{"formula": "WRu", "sg": "P4/mmm", "xc": "PBE", "DOS near E_F (about ±0.2 eV) [states/eV per atom]": 1.005, "Fermi-surface average of v_F [10⁵ m/s]": 5.859}
{"formula": "orthorhombic ordered Ta₁.₅Nb₁.₅Sn", "sg": "Pmm2, no. 25", "case": "uniaxial strain ∥ [100]: +2%", "xc": "LDA", "DOS near E_F (about ±0.2 eV) [states/eV per atom]": 1.243}
{"formula": "orthorhombic Sn₂NiCu₃Ag₂", "sg": "Amm2, no. 38", "case": "(001) plane strained biaxially by +2%, remaining dimensions unchanged", "xc": "LAK", "DOS near E_F (about ±0.2 eV) [states/eV per atom]": 0.390}
{"formula": "cubic Nb₃Sb", "sg": "Pm3̄n, no. 223", "case": "(111) biaxial strain, ε = +2%", "xc": "rev-vdW-DF2", "DOS near E_F (about ±0.2 eV) [states/eV per atom]": 0.589, "strain energy [meV/atom]": 11.58, "mean biaxial stress (tension positive) [GPa]": 4.935}
{"formula": "monoclinic WSnS₂Se₂", "sg": "P2/m, no. 10", "xc": "PBEsol", "DOS near E_F (about ±0.2 eV) [states/eV per atom]": 0.409}
{"formula": "orthorhombic PdPtFe", "sg": "Imm2, no. 44", "case": "lattice fixed to that of FePtNi", "xc": "PBE", "DOS near E_F (about ±0.2 eV) [states/eV per atom]": 0.739, "Fermi-surface average of v_F [10⁵ m/s]": 4.050, "spin polarization ratio near the Fermi energy [%]": -14.78, "maximum site-projected spin moment [μB]": 2.904}
{"formula": "LaRhSi3", "sg": "I4mm", "case": "+1.2% shear strain between [100] and [001]", "xc": "r²SCAN", "DOS near E_F (about ±0.2 eV) [states/eV per atom]": 0.335, "strain energy [meV/atom]": 0.568, "shear stress τ [GPa]": 0.852}
{"formula": "hexagonal Pd₆GeSi₂", "sg": "P6̄2m, no. 189", "case": "(0001) biaxial strain, ε = +3%", "xc": "r²SCAN+rVV10", "DOS near E_F (about ±0.2 eV) [states/eV per atom]": 0.200}
{"formula": "tetragonal CoMnK₂F₆", "sg": "P4/mmm, no. 123", "case": "uniaxial strain ∥ [100]: +2.4%", "xc": "LDA", "remark": "not the ground state", "DOS near E_F (about ±0.2 eV) [states/eV per atom]": 0.562, "spin polarization ratio near the Fermi energy [%]": -69.64, "maximum site-projected spin moment [μB]": 4.412}
{"formula": "hexagonal CuIr", "sg": "P6̄m2, no. 187", "xc": "PBE", "DOS near E_F (about ±0.2 eV) [states/eV per atom]": 1.199, "Fermi-surface average of v_F [10⁵ m/s]": 3.004}
{"formula": "MnP-type FeP", "sg": "Pnma, no. 62", "case": "under +3.38% shear between [010] and [001]", "xc": "PBEsol", "remark": "doubtful", "DOS near E_F (about ±0.2 eV) [states/eV per atom]": 0.272}
{"formula": "C15 Ir₂Sr", "xc": "WC", "DOS near E_F (about ±0.2 eV) [states/eV per atom]": 1.088}
{"formula": "tetragonal InTlSSe", "sg": "P4/mmm, no. 123", "case": "at 1 gigapascals", "xc": "WC", "DOS near E_F (about ±0.2 eV) [states/eV per atom]": 0.486, "Fermi-surface average of v_F [10⁵ m/s]": 7.420}
{"formula": "tetragonal PtRuHfSi₂", "sg": "I4̄m2, no. 119", "xc": "MS2", "DOS near E_F (about ±0.2 eV) [states/eV per atom]": 0.338}
{"formula": "stannite SnMnCu₂S₄", "sg": "I4̄2m, no. 121", "case": "(001) biaxial strain, ε = +0.75%", "expt.": "SnMnCu2S4 (I-42m): ordered moment = 4.28 μB (for Mn, at 2 K, by neutron diffraction, on a single crystal)", "xc": "PBEsol", "DOS near E_F (about ±0.2 eV) [states/eV per atom]": 0.164, "spin polarization ratio near the Fermi energy [%]": 26.42, "maximum site-projected spin moment [μB]": 3.781, "strain energy [meV/atom]": 0.541, "mean biaxial stress (tension positive) [GPa]": 0.585}
{"formula": "InZr₂C MAX phase", "case": "(0001) plane strained biaxially by +3%, remaining dimensions unchanged", "xc": "r²SCAN+rVV10", "DOS near E_F (about ±0.2 eV) [states/eV per atom]": 0.270}
{"formula": "rhombohedral NiLiO₂", "case": "(0001) biaxial strain, ε = +3.6%", "xc": "PBE", "DOS near E_F (about ±0.2 eV) [states/eV per atom]": 0.564, "Fermi-surface average of v_F [10⁵ m/s]": 1.537, "spin polarization ratio near the Fermi energy [%]": 99.99, "maximum site-projected spin moment [μB]": 0.787, "strain energy [meV/atom]": 21.43, "mean biaxial stress (tension positive) [GPa]": 10.59}
{"formula": "rhombohedral AlY₂Sc₂N₅", "sg": "R3m, no. 160", "case": "lattice fixed to that of Sc₂In₂AlN₅", "xc": "PBEsol", "DOS near E_F (about ±0.2 eV) [states/eV per atom]": 0.018}
{"formula": "cubic AlInO₃", "sg": "Pm3̄m, no. 221", "xc": "PW91", "DOS near E_F (about ±0.2 eV) [states/eV per atom]": 0.222}
{"formula": "monoclinic NiRhRu₂", "sg": "P2/m, no. 10", "case": "at 5 gigapascals", "xc": "PBE", "DOS near E_F (about ±0.2 eV) [states/eV per atom]": 1.285, "Fermi-surface average of v_F [10⁵ m/s]": 3.662}
{"formula": "L12 PdCu3", "sg": "Pm-3m", "case": "+1% biaxial strain in the (001) plane", "xc": "LDA", "DOS near E_F (about ±0.2 eV) [states/eV per atom]": 0.366, "strain energy [meV/atom]": 0.981, "mean biaxial stress (tension positive) [GPa]": 1.583}
{"formula": "HfZrN2", "sg": "P4/mmm", "xc": "PBE", "DOS near E_F (about ±0.2 eV) [states/eV per atom]": 0.321, "Fermi-surface average of v_F [10⁵ m/s]": 9.789}
{"formula": "SnCuO₂", "case": "2D form", "xc": "PBE+D3(BJ)", "DOS near E_F (about ±0.2 eV) [states/eV per atom]": 0.238}
{"formula": "hexagonal Pb₃Ga", "sg": "P6₃/mmc, no. 194", "case": "(0001) biaxial strain, ε = +2%", "xc": "SCAN", "DOS near E_F (about ±0.2 eV) [states/eV per atom]": 0.556, "mean biaxial stress (tension positive) [GPa]": 1.456}
{"formula": "orthorhombic BiCuF₄", "sg": "Cmmm, no. 65", "case": "at 12 gigapascals", "xc": "PBEsol", "remark": "doubtful", "DOS near E_F (about ±0.2 eV) [states/eV per atom]": 0.328}
{"formula": "hexagonal VBiS₄", "sg": "P6̄m2, no. 187", "case": "uniaxial strain ∥ [11̄00]: -2.4%", "xc": "PBE+D3(BJ)", "DOS near E_F (about ±0.2 eV) [states/eV per atom]": 0.630, "spin polarization ratio near the Fermi energy [%]": -21.39, "maximum site-projected spin moment [μB]": 0.834, "strain energy [meV/atom]": 2.966, "uniaxial normal stress (compression negative) [GPa]": -2.004}
{"formula": "orthorhombic NiPdSi₂", "sg": "Pmn2₁, no. 31", "case": "+3% strain along [001], no Poisson relaxation", "xc": "LDA", "DOS near E_F (about ±0.2 eV) [states/eV per atom]": 0.273, "strain energy [meV/atom]": 9.345, "uniaxial normal stress (compression negative) [GPa]": 7.391}
{"formula": "NiCu", "sg": "Cmmm", "xc": "PBE", "remark": "doubtful", "DOS near E_F (about ±0.2 eV) [states/eV per atom]": 0.911}
{"formula": "orthorhombic ZrSi₂NbN₄", "sg": "Cmmm, no. 65", "xc": "PBEsol", "DOS near E_F (about ±0.2 eV) [states/eV per atom]": 0.392}
{"formula": "orthorhombic ZrCoH₃", "sg": "Cmcm, no. 63", "case": "non-spin-polarized", "xc": "MS2", "DOS near E_F (about ±0.2 eV) [states/eV per atom]": 0.471}
{"formula": "tetragonal Fe₂BaAs₂", "sg": "I4/mmm, no. 139", "xc": "LDA", "remark": "doubtful", "DOS near E_F (about ±0.2 eV) [states/eV per atom]": 0.661}
{"formula": "Cr", "sg": "Im-3m", "xc": "PBEsol", "remark": "doubtful", "DOS near E_F (about ±0.2 eV) [states/eV per atom]": 0.690, "Fermi-surface average of v_F [10⁵ m/s]": 5.441}